[r2SCAN] benitoite (TiBaSi3O9): cell volume per atom = 13 Å³/atom [measured: volume = 13.31 Å³/atom (diffraction)]